Relaxed structures from a DFT study of interstitial Pd in As2Te3 (C2/m)

They can include metastable forms and reference structures, such as a clean host or a free molecule. Learned potentials proposed many of the starting structures, and made any amorphous part.

A periodic cell (As40PdTe60, charge +2), relaxed in r2SCAN+rVV10:
101
Lattice="-14.6132 0 -0.0479 -6.4507 10.0542 -9.9761 -6.4507 -10.0542 -9.9761" pbc="T T T"
Te -14.924 0.027 -19.585
As -17.448 -0.059 -18.542
Te -12.66 2.032 -17.089
Te -12.615 -1.955 -17.048
Te -20.083 -0.369 -16.867
Te -16.339 -2.031 -16.603
Te -16.412 2.019 -16.589
Te -23.71 0.135 -16.54
Pd -21.057 -2.69 -15.56
As -11.585 4.054 -15.606
As -11.564 -4.02 -15.527
As -11.608 0.062 -15.512
As -18.718 2.293 -15.343
As -18.596 -1.798 -15.193
As -22.69 -1.315 -14.501
As -15.131 3.98 -14.463
As -15.019 -4.056 -14.368
As -15.056 -0.013 -14.376
As -22.433 2.289 -14.381
Te -17.635 4.045 -13.481
Te -10.275 -6.052 -13.396
Te -10.381 -1.942 -13.357
Te -17.543 0.027 -13.373
Te -21.202 -4.12 -13.273
Te -17.462 -4.115 -13.331
Te -10.268 2.128 -13.313
Te -10.247 6.071 -13.309
Te -21.345 0.295 -12.863
Te -14.042 2.016 -12.896
Te -14.057 5.956 -12.889
Te -13.968 -6.08 -12.829
Te -13.986 -2.015 -12.846
Te -21.309 4.185 -12.845
As -9.305 -3.992 -11.488
As -9.4 -8.068 -11.401
As -16.546 -6.04 -11.432
As -16.629 -2.058 -11.411
As -9.355 0.114 -11.358
As -16.607 6.143 -11.356
As -9.37 8.014 -11.353
As -16.638 2.057 -11.304
As -9.362 4.1 -11.346
Te -19.15 -6.029 -10.423
Te -11.794 -4.027 -10.361
Te -19.189 -2.056 -10.42
Te -19.221 2.028 -10.366
Te -11.908 -8.067 -10.286
Te -11.872 0.027 -10.306
Te -11.864 4.021 -10.284
Te -19.186 6.109 -10.288
Te -11.885 7.979 -10.271
Te -8.357 -6.031 -9.735
Te -15.644 -3.994 -9.671
Te -8.339 -1.988 -9.74
Te -15.719 0.021 -9.69
Te -15.689 3.983 -9.653
Te -15.648 -8.084 -9.627
Te -8.374 2.036 -9.642
Te -8.343 6.062 -9.617
Te -15.643 7.985 -9.65
As -18.243 -7.915 -8.718
As -10.865 -6.034 -8.582
As -18.212 -3.965 -8.62
As -10.845 -1.99 -8.617
As -18.293 0.003 -8.63
As -10.896 2.012 -8.556
As -18.248 8.03 -8.586
As -18.253 4.048 -8.543
As -10.883 6.028 -8.459
Te -13.536 5.667 -7.259
Te -6.217 -4.031 -7.179
Te -13.487 -2 -7.189
Te -13.455 -5.983 -7.058
Te -6.243 -0.005 -7.14
Te -13.495 1.906 -7.117
Te -6.209 4.036 -7.081
Te -17.295 -5.981 -6.691
Te -9.933 -4.004 -6.682
Te -17.346 -1.999 -6.726
Te -17.355 1.963 -6.719
Te -17.292 6.025 -6.686
Te -9.951 -0.024 -6.631
Te -9.963 3.969 -6.608
As -12.376 -3.941 -5.641
As -5.174 -2.007 -5.639
As -12.416 -0.066 -5.64
As -5.144 1.986 -5.573
As -12.442 3.878 -5.623
As -15.976 3.901 -4.487
As -15.948 -3.919 -4.394
As -8.64 -2.036 -4.4
As -15.976 -0.015 -4.403
As -8.588 1.957 -4.374
Te -11.074 -2.029 -3.353
Te -3.837 -0.03 -3.387
Te -11.019 1.965 -3.332
Te -14.876 -1.961 -2.876
Te -7.542 -0.067 -2.856
Te -14.919 1.966 -2.906
As -10.167 0.03 -1.417
Te -12.726 0.029 -0.374

A periodic cell (As40PdTe60, charge +2), relaxed in r2SCAN+rVV10:
101
Lattice="-14.6132 0 -0.0479 -6.4507 10.0542 -9.9761 -6.4507 -10.0542 -9.9761" pbc="T T T"
Te -14.829 0.005 -19.592
As -17.374 0.033 -18.504
Te -19.961 0.023 -17.078
Te -12.686 -1.977 -17.032
Te -12.657 2.029 -17.027
Te -23.773 -0.031 -16.674
Te -16.458 -2.011 -16.572
Te -16.404 1.996 -16.572
As -11.63 -3.989 -15.558
As -18.914 -1.993 -15.564
As -11.587 0.039 -15.505
As -18.856 2.009 -15.545
As -11.526 4.023 -15.518
As -22.653 -2.329 -14.585
As -15.12 -4.024 -14.37
As -15.068 -0.044 -14.383
As -14.995 4.031 -14.428
As -22.17 1.876 -14.176
Te -10.093 1.957 -13.389
Te -17.427 3.997 -13.409
Te -10.288 -6.033 -13.258
Te -17.555 -4.006 -13.313
Te -10.322 -2.053 -13.269
Te -17.496 -0.011 -13.326
Te -10.293 6.083 -13.338
Te -21.389 -4.075 -12.954
Te -21.241 -0.203 -12.916
Te -13.942 1.983 -12.876
Te -14.047 -6.024 -12.844
Te -14.02 -2.039 -12.837
Te -14.023 6.069 -12.841
Te -20.769 4.727 -12.648
Pd -21.063 2.274 -11.973
As -16.42 1.96 -11.469
As -16.652 6.009 -11.489
As -16.599 -6.008 -11.42
As -16.596 -2.044 -11.389
As -9.29 -0.083 -11.417
As -9.354 -8.001 -11.328
As -9.327 -4.067 -11.329
As -9.276 4.067 -11.299
As -9.393 8.124 -11.339
Te -19.303 5.949 -10.48
Te -19.165 -5.977 -10.308
Te -19.148 -2.022 -10.316
Te -11.802 0.001 -10.301
Te -19.038 1.954 -10.336
Te -11.78 4.031 -10.332
Te -11.902 8.084 -10.262
Te -11.883 -8.016 -10.24
Te -11.852 -4.026 -10.235
Te -15.672 -8.027 -9.668
Te -15.603 -0.019 -9.661
Te -15.635 4.044 -9.702
Te -15.671 8.079 -9.688
Te -8.348 -6.043 -9.606
Te -15.626 -4.038 -9.65
Te -8.32 -2.024 -9.635
Te -8.312 2.034 -9.641
Te -8.399 6.097 -9.602
As -18.192 3.936 -8.659
As -18.228 -7.96 -8.625
As -10.842 -2.006 -8.552
As -18.195 -0.062 -8.624
As -10.878 1.995 -8.556
As -18.154 8.264 -8.566
As -10.897 -6.026 -8.502
As -18.152 -4.089 -8.541
As -10.919 6.075 -8.516
Te -13.46 -6.014 -7.053
Te -13.46 -2.012 -7.08
Te -6.152 -0.018 -7.066
Te -13.513 2.029 -7.105
Te -6.209 4.073 -7.111
Te -13.539 6.056 -7.106
Te -6.145 -4.006 -7.024
Te -17.264 -6.076 -6.67
Te -17.308 2.073 -6.713
Te -9.899 -4.007 -6.615
Te -9.954 0.039 -6.62
Te -10.002 4.048 -6.611
Te -17.191 -2.016 -6.549
Te -17.263 6.024 -6.547
As -12.332 -3.998 -5.552
As -12.408 0.02 -5.589
As -5.117 2.029 -5.589
As -12.452 4.033 -5.592
As -5.059 -2.024 -5.478
As -16.082 -3.697 -4.486
As -8.643 -1.991 -4.409
As -15.995 0.153 -4.394
As -8.675 2.029 -4.405
As -16.017 3.965 -4.394
Te -11.094 -1.988 -3.399
Te -11.116 2.042 -3.362
Te -3.846 0.074 -3.349
Te -14.93 -1.818 -2.952
Te -7.591 0.032 -2.873
Te -14.893 2.052 -2.835
As -10.165 0.046 -1.446
Te -12.725 0.019 -0.359

A periodic cell (As40PdTe60, charge +4), relaxed in r2SCAN+rVV10:
101
Lattice="-14.6132 0 -0.0479 -6.4507 10.0542 -9.9761 -6.4507 -10.0542 -9.9761" pbc="T T T"
Te -14.668 -0.056 -19.761
As -17.138 -0.031 -18.635
Te -19.941 -0.014 -17.354
Te -12.555 1.961 -17.192
Te -12.584 -1.985 -17
Te -23.659 0.007 -16.704
Te -16.336 -1.903 -16.597
Te -15.425 2.037 -16.58
Pd -17.706 3.573 -16.394
As -19.644 2.101 -15.79
As -18.798 -1.847 -15.637
As -11.685 4.055 -15.636
As -11.516 -3.999 -15.45
As -11.437 -0.019 -15.502
As -22.363 -1.968 -14.368
As -14.861 0.138 -14.382
As -14.988 -3.939 -14.283
As -22.352 2.001 -14.336
As -14.699 3.893 -14.303
Te -17.362 3.447 -13.783
Te -17.407 0.497 -13.603
Te -10.212 -6.038 -13.359
Te -17.489 -3.903 -13.368
Te -10.213 -1.972 -13.328
Te -10.208 2.012 -13.286
Te -10.249 5.997 -13.304
Te -21.347 -4.021 -12.894
Te -21.272 4.016 -12.88
Te -14.026 -6.038 -12.842
Te -21.264 0.017 -12.848
Te -13.949 -2.034 -12.697
Te -13.759 1.977 -12.748
Te -13.946 6.044 -12.709
As -9.211 -8.155 -11.551
As -16.643 -6.014 -11.508
As -9.23 -4.018 -11.408
As -9.296 0.059 -11.364
As -9.222 7.961 -11.444
As -16.618 -1.974 -11.345
As -9.288 4.023 -11.339
As -16.622 6.012 -11.253
As -16.452 2.058 -11
Te -11.814 -8.131 -10.47
Te -19.184 -6.043 -10.399
Te -11.858 -4.092 -10.308
Te -19.203 -1.952 -10.337
Te -11.81 0.011 -10.261
Te -19.051 2.068 -10.274
Te -11.804 4.076 -10.216
Te -19.171 6.01 -10.247
Te -11.756 8.124 -10.243
Te -15.609 -7.997 -9.75
Te -8.305 -6.068 -9.723
Te -15.734 -3.923 -9.73
Te -15.684 7.981 -9.705
Te -8.343 -2.029 -9.639
Te -8.299 2.023 -9.63
Te -8.28 6.037 -9.647
Te -15.634 0.009 -9.515
Te -15.601 4.092 -9.419
As -10.859 -6.15 -8.938
As -18.081 -8.034 -8.723
As -18.299 -4.035 -8.657
As -10.865 -1.984 -8.595
As -18.252 8.094 -8.574
As -18.275 -0.039 -8.517
As -10.81 2.071 -8.489
As -10.794 6.082 -8.524
As -18.22 4.101 -8.438
Te -13.902 -5.879 -7.297
Te -6.284 -4.012 -7.166
Te -13.535 -1.901 -7.144
Te -6.184 0.028 -7.083
Te -13.438 2.074 -7.079
Te -6.14 4.043 -7.008
Te -13.412 6.132 -7.039
Te -17.369 -6.006 -6.682
Te -17.35 -2.044 -6.676
Te -9.954 -0.037 -6.614
Te -17.27 1.996 -6.582
Te -9.912 4.059 -6.612
Te -17.264 6.077 -6.604
Te -10.055 -4.011 -6.481
As -12.608 -3.927 -5.673
As -5.187 -2.036 -5.617
As -12.4 0.048 -5.606
As -12.337 4.098 -5.562
As -5.079 2.025 -5.487
As -15.958 -0.067 -4.517
As -15.977 4.013 -4.524
As -15.97 -4.099 -4.41
As -8.629 1.981 -4.411
As -8.629 -2.149 -4.331
Te -3.757 -0.049 -3.369
Te -11.068 2.008 -3.383
Te -11.088 -2.084 -3.304
Te -14.872 -2.068 -2.951
Te -14.871 1.967 -3.027
Te -7.578 -0.044 -2.907
As -10.195 -0.07 -1.528
Te -12.705 -0.015 -0.392

A periodic cell (As40PdTe60, charge +4), relaxed in r2SCAN+rVV10:
101
Lattice="-14.6132 0 -0.0479 -6.4507 10.0542 -9.9761 -6.4507 -10.0542 -9.9761" pbc="T T T"
Te -14.823 0.046 -19.641
As -17.381 -0.03 -18.527
Te -12.657 -1.913 -17.203
Te -19.915 -0.028 -17.082
Te -12.567 2.025 -17.057
Te -16.408 -2.042 -16.561
Te -23.645 0.086 -16.605
Te -16.424 2.006 -16.621
As -11.799 -3.977 -15.698
As -18.861 -2.053 -15.566
As -11.532 -0.022 -15.593
As -11.516 4.072 -15.569
As -18.845 2 -15.544
As -22.531 -1.589 -14.758
As -15.088 -3.96 -14.459
As -15.047 0.001 -14.367
As -22.408 2.2 -14.443
As -15.073 4.022 -14.412
Pd -9.032 -4.48 -13.575
Te -10.22 -1.999 -13.453
Te -10.963 -6.283 -13.394
Te -17.519 -4.035 -13.364
Te -17.502 4.033 -13.371
Te -17.498 0.024 -13.349
Te -10.216 2.042 -13.311
Te -10.213 6.084 -13.332
Te -21.336 0.12 -13.049
Te -14.026 -6.01 -12.852
Te -21.004 -4.048 -12.865
Te -13.975 -2.015 -12.904
Te -13.986 2.016 -12.869
Te -21.314 4.122 -12.874
Te -13.973 6.001 -12.884
As -16.613 -5.983 -11.39
As -16.582 -1.967 -11.412
As -9.261 0.069 -11.415
As -16.544 2.006 -11.432
As -9.318 4.08 -11.405
As -16.537 6.033 -11.445
As -9.315 8.045 -11.37
As -9.424 -8.145 -11.334
As -9.274 -4.141 -11.073
Te -19.151 -6.036 -10.363
Te -19.13 -1.966 -10.391
Te -19.137 2.057 -10.394
Te -19.1 6.078 -10.389
Te -11.839 -4.056 -10.324
Te -11.822 0.009 -10.332
Te -11.845 4.038 -10.297
Te -11.849 8.024 -10.298
Te -11.906 -8.112 -10.22
Te -15.596 -8.008 -9.67
Te -15.622 -3.985 -9.689
Te -8.271 -2.072 -9.682
Te -15.631 0.015 -9.69
Te -8.319 2.022 -9.697
Te -15.636 4.006 -9.664
Te -15.579 8 -9.672
Te -8.326 6.056 -9.647
Te -8.327 -6.107 -9.546
As -18.15 -7.878 -8.651
As -18.192 3.997 -8.675
As -18.131 8.033 -8.692
As -18.171 -3.866 -8.62
As -10.914 -1.964 -8.579
As -18.213 0.085 -8.617
As -10.873 2.033 -8.598
As -10.881 6.019 -8.558
As -10.929 -6.072 -8.452
Te -6.28 -0.084 -7.35
Te -6.287 4.06 -7.259
Te -6.184 -4.058 -7.169
Te -13.464 1.996 -7.17
Te -13.457 -6.018 -7.062
Te -13.414 -2 -7.132
Te -13.486 6.022 -7.126
Te -17.247 -5.971 -6.677
Te -17.34 -1.96 -6.711
Te -9.939 -0.019 -6.669
Te -17.368 2.07 -6.663
Te -9.958 -4.021 -6.637
Te -9.948 3.995 -6.642
Te -17.391 5.924 -6.408
As -5.23 -1.959 -5.753
As -5.212 2.145 -5.682
As -12.415 4.005 -5.658
As -12.366 0.036 -5.621
As -12.35 -3.986 -5.535
As -15.919 -3.938 -4.4
As -8.575 -2.04 -4.417
As -15.881 0.052 -4.35
As -8.598 1.963 -4.423
As -15.313 4.003 -4.353
Te -11.005 -2.009 -3.379
Te -11.027 1.958 -3.351
Te -3.752 0.006 -3.347
Te -14.84 -1.959 -2.879
Te -7.497 -0.017 -2.91
Te -14.823 1.953 -2.743
As -10.038 0.014 -1.423
Te -12.608 -0.036 -0.339

A periodic cell (As40PdTe60, charge +4), relaxed in r2SCAN+rVV10:
101
Lattice="-14.6132 0 -0.0479 -6.4507 10.0542 -9.9761 -6.4507 -10.0542 -9.9761" pbc="T T T"
Te -14.783 -0.126 -19.543
As -17.312 0.018 -18.521
Te -20.032 0.026 -17.176
Te -12.688 -2.097 -17.037
Te -12.643 1.978 -17.026
Te -23.767 -0.084 -16.573
Te -16.427 1.862 -16.563
Te -16.857 -2.633 -16.433
As -19.348 -2.086 -15.715
As -18.893 1.969 -15.569
As -11.567 -4.059 -15.513
As -11.61 -0.057 -15.55
As -11.531 4 -15.489
As -22.41 1.921 -14.478
As -15.181 4.015 -14.461
As -22.449 -2.13 -14.439
As -15.126 -0.098 -14.345
As -14.966 -4.054 -14.018
Te -10.275 -2.188 -13.376
Te -10.239 1.944 -13.398
Te -17.609 3.956 -13.402
Te -10.216 5.999 -13.385
Te -17.537 -0.114 -13.26
Te -10.21 -6.205 -13.234
Te -17.494 -3.948 -12.999
Te -14.074 1.962 -12.967
Te -14.123 6.071 -12.983
Te -21.32 -4.08 -12.872
Te -21.386 -0.084 -12.91
Te -21.358 3.949 -12.918
Te -13.911 -1.95 -12.679
Te -13.867 -6.043 -12.593
As -9.321 -0.17 -11.48
As -16.676 1.966 -11.492
As -9.385 3.875 -11.549
As -16.695 5.994 -11.492
As -9.345 8.152 -11.427
As -9.178 -8.009 -11.295
As -9.307 -4.108 -11.339
As -16.588 -5.97 -11.227
As -16.504 -1.905 -11.186
Te -11.99 3.91 -10.649
Te -11.924 -0.117 -10.409
Te -11.929 8.082 -10.44
Te -19.131 -6.088 -10.276
Te -19.115 -2.011 -10.273
Te -19.184 1.975 -10.326
Te -19.24 5.97 -10.297
Te -11.764 -8.126 -10.226
Te -11.85 -4.112 -10.221
Te -8.387 1.842 -9.87
Te -15.625 4.093 -9.854
Te -15.775 8.114 -9.823
Te -8.355 -2.052 -9.681
Te -15.66 -8.131 -9.58
Te -8.294 -6.039 -9.582
Te -15.643 0.11 -9.582
Te -15.609 -4.041 -9.512
Te -8.612 5.721 -9.272
As -10.988 2.007 -8.854
As -11.329 6.007 -8.886
As -10.922 -1.954 -8.559
As -18.221 0.025 -8.556
As -18.162 4 -8.64
As -18.335 8.01 -8.593
As -18.219 -8.055 -8.507
As -10.874 -6.01 -8.471
As -18.203 -4 -8.512
Te -13.981 6.159 -7.446
Te -13.472 2.147 -7.295
Te -9.427 3.817 -7.259
Te -6.027 3.959 -7.188
Te -13.445 -6.057 -7.085
Te -6.162 -4.046 -7.064
Te -6.166 -0.026 -7.111
Te -13.443 -1.906 -7.028
Te -9.94 0.136 -6.791
Te -17.281 -2.042 -6.667
Te -17.276 -6.08 -6.641
Te -9.959 -3.997 -6.632
Te -17.223 1.958 -6.647
Te -17.296 5.968 -6.61
As -13.184 4.261 -5.77
As -5.102 -2.055 -5.569
As -12.296 0.167 -5.59
As -5.079 1.987 -5.633
As -12.371 -3.933 -5.536
Pd -10.787 4.877 -5.356
As -8.719 -1.935 -4.496
As -15.922 -4.06 -4.434
As -15.805 -0.044 -4.378
As -8.294 2.132 -4.351
As -15.906 3.953 -4.381
Te -10.877 2.517 -3.892
Te -11.184 -1.889 -3.534
Te -3.653 -0.082 -3.265
Te -14.83 -2.076 -2.865
Te -7.599 0.008 -2.89
Te -14.761 1.966 -2.874
As -10.234 0.059 -1.361
Te -12.781 -0.031 -0.281

A periodic cell (As40PdTe60), relaxed in r2SCAN+rVV10:
101
Lattice="-14.6132 0 -0.0479 -6.4507 10.0542 -9.9761 -6.4507 -10.0542 -9.9761" pbc="T T T"
Te -14.808 0.003 -19.622
As -17.339 -0.004 -18.529
Te -12.656 -1.994 -17.087
Te -19.925 0.01 -17.082
Te -12.679 2.015 -17.085
Te -23.76 0.024 -16.677
Te -16.402 -2.017 -16.595
Te -16.38 2 -16.604
As -11.574 -4.002 -15.578
As -18.845 -2.01 -15.584
As -11.572 0.022 -15.585
As -18.814 2.016 -15.591
As -11.622 4.054 -15.582
Pd -21.789 4.263 -15.19
As -15.074 -4.033 -14.351
As -15.081 -0.025 -14.39
As -15.098 4.018 -14.369
As -22.355 -2.038 -14.348
As -22.323 1.926 -14.274
Te -17.519 -4.022 -13.357
Te -17.511 0.005 -13.353
Te -10.243 -6.019 -13.321
Te -10.209 -2.005 -13.322
Te -10.205 2.028 -13.306
Te -17.54 4.009 -13.335
Te -10.278 6.068 -13.309
Te -21.311 -4.052 -12.868
Te -14.001 -2.026 -12.852
Te -14.016 2.004 -12.855
Te -14.01 -6.044 -12.823
Te -21.266 -0.139 -12.785
Te -14.027 6.029 -12.842
Te -21.22 3.851 -12.655
As -9.335 -8.057 -11.373
As -16.611 -6.048 -11.417
As -9.326 -4.008 -11.393
As -16.619 -2.021 -11.42
As -9.31 0.008 -11.384
As -16.588 2.012 -11.43
As -9.228 4.033 -11.434
As -16.625 6.029 -11.412
As -9.325 8.052 -11.377
Te -19.171 -6.01 -10.37
Te -19.171 -1.975 -10.383
Te -19.155 2.003 -10.36
Te -11.845 -8.029 -10.268
Te -11.832 -4.021 -10.291
Te -11.845 -0.002 -10.309
Te -11.865 4.034 -10.299
Te -19.171 6.039 -10.348
Te -11.86 8.056 -10.291
Te -15.692 -8.056 -9.671
Te -8.32 -6.022 -9.659
Te -15.675 -4.031 -9.668
Te -15.656 -0.004 -9.677
Te -15.652 4.035 -9.67
Te -8.343 6.047 -9.661
Te -15.669 8.047 -9.674
Te -8.359 -1.995 -9.645
Te -8.36 2.024 -9.64
As -18.262 -8.096 -8.677
As -18.236 -3.997 -8.659
As -18.211 0.087 -8.671
As -10.799 -6.004 -8.571
As -10.872 -1.969 -8.566
As -10.904 2.062 -8.592
As -18.183 4.065 -8.607
As -10.894 6.015 -8.6
As -18.207 8.057 -8.604
Te -13.439 -6.019 -7.138
Te -6.219 -3.983 -7.128
Te -13.492 -2.011 -7.095
Te -6.208 0.024 -7.119
Te -13.514 2.02 -7.111
Te -6.208 4.04 -7.111
Te -13.499 6.044 -7.114
Te -17.413 -6.072 -6.82
Te -17.304 -1.961 -6.68
Te -17.296 2.024 -6.681
Te -9.976 4.018 -6.653
Te -17.304 6.042 -6.692
Te -9.921 -3.997 -6.622
Te -9.979 0.011 -6.628
As -12.363 -4.014 -5.613
As -5.154 -1.981 -5.618
As -12.421 0.018 -5.608
As -5.12 2.045 -5.609
As -12.418 4.034 -5.623
As -16.146 -3.611 -4.633
As -8.642 -2.013 -4.387
As -15.931 0.084 -4.36
As -8.633 2.003 -4.367
As -15.956 4.028 -4.4
Te -11.085 -2.018 -3.377
Te -11.082 2.018 -3.372
Te -3.778 0.032 -3.331
Te -14.875 -1.946 -2.877
Te -7.568 -0.001 -2.852
Te -14.866 2.059 -2.865
As -10.187 -0.024 -1.45
Te -12.753 -0.047 -0.417

A periodic cell (As20PdTe30), relaxed in r2SCAN+rVV10:
51
Lattice="-0.8559 0 9.9521 7.3066 -10.0542 0.0239 7.3066 10.0542 0.0239" pbc="T T T"
Te 12.704 0.01 0.407
Te 5.379 1.999 0.444
Te 5.398 6.014 0.377
Te 5.373 -6.03 0.451
Te 5.401 -2.013 0.502
As 2.79 -2.022 1.413
As 2.849 2.001 1.425
As 10.22 -4.034 1.477
As 10.218 0.001 1.481
As 10.148 4.019 1.452
Te 7.352 8.042 2.635
Te 7.366 -8.04 2.713
Te 7.358 4.008 2.713
Te 7.491 -3.96 2.831
Te 7.486 -0.071 2.832
Pd 5.538 -2.021 3.33
Te 11.073 -2.012 3.428
Te 3.519 -4.014 3.473
Te 3.524 -0.026 3.468
Te 10.889 2.063 3.486
Te 3.592 3.956 3.466
As 0.966 -0.032 4.156
As 8.265 6.054 4.179
As 8.4 -6.089 4.256
As 8.636 -2.02 4.334
As 8.392 2.053 4.253
As 5.342 -6.045 5.848
As 12.561 0.005 5.822
As 5.329 2.01 5.832
As 5.251 6.026 5.791
As 5.402 -2.017 5.853
Te 2.879 -2.02 6.618
Te 2.842 1.972 6.631
Te 10.077 -4.041 6.655
Te 10.079 0.013 6.657
Te 10.159 4.052 6.659
Te 6.268 8.038 7.25
Te 6.285 -8.067 7.325
Te 6.274 4.031 7.309
Te 6.369 -4.056 7.365
Te 6.373 0.03 7.351
As 3.608 -4.025 8.593
As 10.863 -2.014 8.596
As 3.611 -0.008 8.586
As 10.89 2.041 8.628
As 3.584 3.978 8.599
Te 1.075 -0.019 9.581
Te 8.377 6.036 9.604
Te 8.359 -6.04 9.68
Te 8.367 -2.016 9.701
Te 8.357 2.01 9.676

A periodic cell (As40PdTe60), relaxed in r2SCAN+rVV10:
101
Lattice="-14.6132 0 -0.0479 -6.4507 10.0542 -9.9761 -6.4507 -10.0542 -9.9761" pbc="T T T"
Te -14.821 0.005 -19.665
As -17.325 0.005 -18.546
Te -12.722 -2.002 -17.138
Te -19.955 -0.013 -17.064
Te -12.723 2.05 -17.12
Pd -21.882 -1.999 -16.779
Te -16.367 -2.025 -16.616
Te -23.843 0.019 -16.648
Te -16.426 2.027 -16.589
As -11.707 -4.01 -15.603
As -18.783 -2.003 -15.565
As -11.72 0.019 -15.614
As -11.604 4.036 -15.589
As -18.845 2.061 -15.537
As -15.084 -4.044 -14.353
As -15.079 -0.018 -14.366
As -22.435 1.996 -14.401
As -15.11 4.007 -14.354
As -22.269 -2.015 -14.294
Te -17.534 -4.024 -13.361
Te -10.2 -2.006 -13.362
Te -17.525 -0.012 -13.364
Te -10.265 -6.02 -13.329
Te -10.263 2.002 -13.333
Te -17.559 4.038 -13.334
Te -10.284 6.031 -13.34
Te -13.996 -2.03 -12.855
Te -21.37 4.023 -12.913
Te -14.027 -6.062 -12.833
Te -21.286 -4.11 -12.83
Te -21.29 0.076 -12.826
Te -14.027 2.012 -12.846
Te -14.036 6.023 -12.832
As -9.351 -8.036 -11.401
As -16.636 -6.046 -11.402
As -9.341 -4.024 -11.412
As -16.626 -2.025 -11.416
As -9.338 -0.025 -11.405
As -16.644 1.998 -11.405
As -9.361 3.982 -11.408
As -16.651 5.998 -11.409
As -9.348 8.03 -11.409
Te -19.195 -6.026 -10.356
Te -19.17 -2.01 -10.362
Te -19.192 2.002 -10.36
Te -19.202 6.032 -10.363
Te -11.875 -8.054 -10.284
Te -11.868 -4.027 -10.318
Te -11.868 -0.008 -10.323
Te -11.882 4.024 -10.29
Te -11.868 8.042 -10.28
Te -15.704 -8.046 -9.655
Te -8.38 -6.035 -9.662
Te -15.678 -4.026 -9.668
Te -8.371 -2.01 -9.67
Te -15.68 0.004 -9.675
Te -8.383 2.017 -9.667
Te -15.701 4.019 -9.664
Te -8.375 6.027 -9.686
Te -15.68 8.039 -9.62
As -18.255 -8.031 -8.629
As -10.907 -6.012 -8.569
As -18.228 -4.015 -8.616
As -10.904 -1.999 -8.587
As -18.228 0.02 -8.618
As -10.911 2.014 -8.569
As -18.251 4.038 -8.623
As -10.876 6.048 -8.583
As -18.277 8.056 -8.63
Te -13.511 -6.029 -7.094
Te -6.222 -4.007 -7.115
Te -13.519 -2.002 -7.148
Te -6.223 0.012 -7.114
Te -13.514 2.024 -7.109
Te -6.258 4.016 -7.143
Te -13.506 6.056 -7.097
Te -17.328 -6.043 -6.684
Te -17.316 -2.01 -6.684
Te -17.327 2.022 -6.679
Te -17.382 6.014 -6.682
Te -9.991 -4.016 -6.644
Te -9.993 -0.012 -6.644
Te -9.979 3.987 -6.621
As -12.43 -3.994 -5.63
As -5.133 -1.997 -5.598
As -12.435 -0.005 -5.635
As -5.154 2.023 -5.611
As -12.409 4 -5.581
As -16.012 -4.033 -4.447
As -8.657 -2.023 -4.363
As -16.011 -0.012 -4.444
As -8.656 1.993 -4.374
As -15.983 4.008 -4.418
Te -11.103 -2.009 -3.362
Te -3.832 0.004 -3.359
Te -11.096 1.99 -3.353
Te -14.919 -2.02 -2.948
Te -7.582 -0.025 -2.851
Te -14.911 1.987 -2.933
As -10.201 0.011 -1.434
Te -12.753 0.002 -0.396

A periodic cell (As20PdTe30), relaxed in r2SCAN+rVV10 with forces of up to 0.17 eV/Å left:
51
Lattice="-0.8559 0 9.9521 7.3066 -10.0542 0.0239 7.3066 10.0542 0.0239" pbc="T T T"
Te 5.336 -6.053 0.396
Te 5.366 -2.019 0.414
Te 5.405 1.968 0.394
Te 12.584 -0.009 0.481
Te 5.361 5.983 0.505
As 2.83 -1.95 1.427
As 10.12 4.069 1.441
As 10.108 -4.061 1.509
As 2.9 2.033 1.451
As 9.962 -0.033 1.602
Te 7.487 -8.083 2.735
Te 7.358 -4.184 2.657
Te 7.427 8.146 2.715
Te 7.336 -0.09 2.809
Te 7.44 4.092 2.853
Te 3.587 -3.989 3.366
Te 3.667 -0.029 3.396
Te 11.098 2.012 3.357
Te 10.765 -2.062 3.513
Te 3.592 3.968 3.461
As 8.384 -6.07 4.238
As 8.229 -2.128 4.224
As 1.169 -0.001 4.245
As 8.409 6.161 4.224
As 8.876 2.56 4.585
Pd 7.82 0.595 5.382
As 5.182 -6.106 5.777
As 5.191 -2.098 5.818
As 12.607 -0.046 5.838
As 5.471 1.949 5.792
As 5.364 6.032 5.852
Te 2.71 -2.039 6.618
Te 2.867 2.008 6.602
Te 9.967 4.03 6.615
Te 10.181 -4.054 6.654
Te 10.094 -0.095 6.679
Te 6.217 -4.121 7.249
Te 6.239 -8.059 7.261
Te 6.369 3.993 7.318
Te 6.325 8.043 7.35
Te 6.226 -0.139 7.372
As 3.433 0.075 8.511
As 3.589 3.997 8.586
As 3.602 -3.952 8.723
As 10.882 -2.077 8.748
As 10.769 1.875 8.678
Te 8.384 -6.075 9.638
Te 0.995 0.056 9.609
Te 8.339 -2.102 9.689
Te 8.265 1.945 9.703
Te 8.351 6.039 9.663
